Formula; Symmetry; Theory; Volume [Å³ per atom]; measured
CaTiN2; I-42d; vdW-DF-C09; 13.9; CaTiN2 (Pmmn): volume = 13.41 Å³/atom (293 K, diffraction)
B3 BeTe; -; GFN1-xTB (tight binding); 21.4; -
NaTl-type LiCd; Fd-3m; DFT (PBEsol); 17.9; -
Ti2CN; R-3m; MACE-MPA-0 (machine-learned potential); 9.8; -
GeSi2C2Sn; Imm2; DFT (r2SCAN); 14.8; -
Al6AsP2Sb3; Pmm2; DFT (PBEsol); 25.0; -
CsNa4Ba; P-6m2; PET-MAD-S 1.6 (machine-learned potential); 51.1; -
InGaAl2O6; R3; DFT (PBE); 10.1; -
Cd2Al4Se5S3; Cm; PET-MAD-S 1.6 (machine-learned potential); 21.5; -
Sn2S3Se; R-3m; DFT (r2SCAN); 24.6; -
SnSiO4; C2; DFT (PBE); 19.4; -
β-CsCl; -; WC; 41.3; volume = 43.24 Å³/atom (diffraction)